Computed values

nickel hexathiohypodiphosphate (space group C2/m)
functional: PBE
volume: 22 Å^3/atom

half-Heusler LuPtBi (space group F-43m)
functional: MS2
volume: 24 Å^3/atom

orthorhombic Ag<sub>8</sub>GeS<sub>6</sub>
functional: r2SCAN+rVV10
volume: 20 Å^3/atom
experiment: volume = 19.99 Å³/atom (diffraction)

CsTmCdTe<sub>3</sub> (space group Cmcm)
functional: rVV10
volume: 37 Å^3/atom
experiment: volume = 36.54 Å³/atom (293 K, diffraction)